{"compound": "Ti₂PtPdSi₄", "space_group": "Pm, #6", "system": "-2.4% biaxial strain in the (100) plane", "method": "DFT (PBE)", "volume [Å³/atom]": 15.7}
{"compound": "ordered GaTe₀.₂₅Se₀.₇₅", "space_group": "P3m1, #156", "system": "+0.75% uniaxial strain along [11-20]", "method": "rVV10", "volume [Å³/atom]": 27.3}
{"compound": "W₆RhPt", "space_group": "P4/mmm, #123", "system": "+1% biaxial strain in the (001) plane", "method": "r2SCAN meta-GGA", "volume [Å³/atom]": 15.6}
{"compound": "Cs2GeCl6", "space_group": "Fm-3m", "system": "-1.5% biaxial strain in the (001) plane", "method": "PET-MAD-S 1.6 (machine-learned potential)", "volume [Å³/atom]": 30.1, "experiment": "unstrained Cs2GeCl6 (Fm-3m): volume 29.56 Å³/atom (diffraction)"}
{"compound": "anti-CdCl2-type Cs₂O", "system": "-1.5% biaxial strain in the (0001) plane", "method": "revPBE+D3(BJ)", "volume [Å³/atom]": 33.4, "experiment": "unstrained Cs2O (R-3m): volume 33.10 Å³/atom (diffraction)"}
{"compound": "rock-salt CdTe", "space_group": "Fm-3m", "method": "MACE-MPA-0 (machine-learned potential)", "volume [Å³/atom]": 29.0, "experiment": "CdTe (F-43m): volume 34.01 Å³/atom (diffraction)"}
{"compound": "Ti₂NBr", "space_group": "P6̄m2, #187", "system": "+2% biaxial strain in the (0001) plane", "method": "DFT (PBEsol)", "volume [Å³/atom]": 13.6}
{"compound": "Zr₃Co₃GeSi₂", "space_group": "P6̄, #174", "method": "AM05", "volume [Å³/atom]": 14.5}
{"compound": "rock salt KCl", "space_group": "Fm3̄m, #225", "method": "DFT-LDA", "volume [Å³/atom]": 27.8, "experiment": "volume 30.94 Å³/atom (diffraction)"}
{"compound": "LaCrO₃", "space_group": "R3̄c, #167", "method": "DFT (PBE)", "remark": "not the ground state", "volume [Å³/atom]": 12.0, "experiment": "volume 11.79 Å³/atom (diffraction)"}
{"compound": "Ir2AgCuAl12", "space_group": "P3m1", "system": "at 15 GPa", "method": "r2SCAN meta-GGA", "volume [Å³/atom]": 14.2}
{"compound": "In₆P₄SbAs", "space_group": "Pm, #6", "method": "GFN1-xTB (tight binding)", "volume [Å³/atom]": 27.9}
{"compound": "ZrWTe₈", "space_group": "P422, #89", "system": "+2.4% biaxial strain in the (001) plane", "method": "DFT (PBEsol)", "volume [Å³/atom]": 29.8}
{"compound": "Au₄C₂N₃F₃", "space_group": "P6̄2m, #189", "method": "PBE+D3(BJ)", "volume [Å³/atom]": 15.8}
{"compound": "CuLi₂Sb", "space_group": "Fm3̄m, #225", "method": "r2SCAN meta-GGA", "volume [Å³/atom]": 15.8}
{"compound": "Re", "space_group": "P6₃/mmc, #194", "system": "+3% uniaxial strain along [0001]", "method": "EAM (force field)", "volume [Å³/atom]": 15.0}